Simulation summary

PBE0@PBE gives rock-salt AgBr (space group Fm-3m) a calculated band gap of 2.70 eV. Experimentally, it has a band gap of 2.5 eV (powder, UV-vis diffuse reflectance).

HSE06 predicts that MnCl₂ (space group C2/m) ((001)-plane biaxial strain: -1.2%) has a calculated band gap of 4.88 eV.

HSE06@PBE predicts that Li16Nb2N8O (space group R-3) has a calculated band gap of 4.55 eV.

PBE0@PBE gives RbSnBr₃ (space group Pm-3m) a calculated band gap of 1.60 eV.

HSE06@PBE predicts that wurtzite BeO (space group P63mc) (-0.8% uniaxial strain along [0001]) has a calculated band gap of 9.54 eV. Measurements on unstrained BeO (wurtzite, P63mc) find a band gap of 10.5 eV (approximate value).

GW (G₀W₀@PBE) predicts that HfGeO4 (space group Cmmm) has a calculated band gap of 3.52 eV.

GW (G₀W₀@PBEsol) gives CsBrF₆ (space group R-3) (-2.25% [0001] uniaxial strain) a calculated band gap of 7.07 eV.

mBJ predicts that In4Te2SeS (space group Fmm2) (at 1 GPa) has a calculated band gap of 0.00 eV.

HSE06@PBE predicts that Li₂TaNbO₆ (space group R-3) ((10-10)-plane biaxial strain: +2%, cell clamped out of plane) has a calculated band gap of 4.56 eV.

vdW-DF-cx predicts that Cd₃SnS₂Te₂ (space group P4/mmm) (1 GPa) has a calculated band gap of 0.00 eV.

GW (G₀W₀@LDA) predicts that h-BN (space group P6₃/mmc) (4 GPa) has a calculated band gap of 4.42 eV. Experimentally, BN (hexagonal, P63/mmc) at ambient pressure has a band gap of 5.95 eV.

GW (G₀W₀@PBE) gives NaMgAs (space group P4/nmm) (+1.5% uniaxial strain along [001]) a calculated band gap of 1.66 eV.

HSE06 gives In₅ScN₆ (space group P31m) a calculated band gap of 1.62 eV.

HSEsol gives a sheet of CrNbS4 a calculated band gap of 0.00 eV.

LAK predicts that zeta′-Au₅Sn ((0001)-plane biaxial strain: +1.5%, cell clamped out of plane) has a calculated band gap of 0.00 eV. As measured, unstrained Au5Sn (R32) has a band gap of 0 eV (a metal, no gap).

HSE06 gives Sr₂SnTiO₆ (space group I4/m) a calculated band gap of 4.46 eV.

HSE06@PBE gives vacancy-ordered double perovskite Cs₂PtCl₆ (uniaxial [111] strain of +1%, laterally clamped) a calculated band gap of 3.43 eV. In the lab, unstrained Cs2PtCl6 (Fm-3m) shows an optical gap of 2.16 eV (powder).

r2SCAN gives YSc₂N₃ (space group P-3m1) (+2% [0001] uniaxial strain) a calculated band gap of 0.36 eV.

GW (G₀W₀@PBE) predicts that cubic BAs (space group F-43m) has a calculated band gap of 1.80 eV. Experimentally, BAs (F-43m) has a band gap of 1.8 eV (approximate value).

PW91 gives Lu₂FeGa₈ (space group P4/mmm) a calculated band gap of 0.00 eV.

HSE06@PBE predicts that monoclinic ZrO2 (space group P21/c) has a calculated band gap of 5.56 eV. In experiments on it, the band gap is 5.5 eV.

HSE06@PBE predicts that CdGa₂O₄ spinel has a calculated band gap of 3.00 eV. In experiments on CdGa2O4 (Fd-3m), the band gap is 3.5 eV (powder, diffuse reflectance).

r2SCAN predicts that YLuTa2O8 (space group P2) has a calculated band gap of 4.62 eV.

r2SCAN predicts that BaSrTi₂O₆ (space group P4/mmm) (6 GPa) has a calculated band gap of 2.22 eV. In the lab, Ba0.5Sr0.5TiO3 (alloy, Pm-3m) shows an optical gap of 3.2 eV (film, spin-coated at 8000 rpm on Si, annealed at 850 C, Tauc plot from reflectance).

HSE06@PBE predicts that MoRe₂Se₄ (space group P1) has a calculated band gap of 1.67 eV.

LDA gives WSSe (space group P3m1) a calculated band gap of 0.64 eV. When WSSe (P3m1) is measured, the optical gap is 1.89 eV (film, 1 layer, 4 K, reflectance contrast and photoluminescence).

GW (G₀W₀@PBE) predicts that periclase (MgO) has a calculated band gap of 7.65 eV. In the lab, it shows a band gap of 7.7 eV (rock salt).

PBEsol gives ordered CaMg₁.₇₅Zn₀.₂₅ (space group Amm2) ((001)-plane biaxial strain: +2%, cell clamped out of plane) a calculated band gap of 0.00 eV.

HSE06 predicts that Li₂MgPb (space group P6₃/mmc) has a calculated band gap of 0.00 eV.

LDA (VWN) predicts that Pb₂SnTiO₆ (space group Imm2) has a calculated band gap of 2.42 eV.

SCAN predicts that NbTi₃Si₄ (space group Pmmm) has a calculated band gap of 0.00 eV.

PBE0@PBE gives GeSi₂N₄ (space group P2₁/m) (strained +1.5% in shear between [010] and [100]) a calculated band gap of 5.73 eV.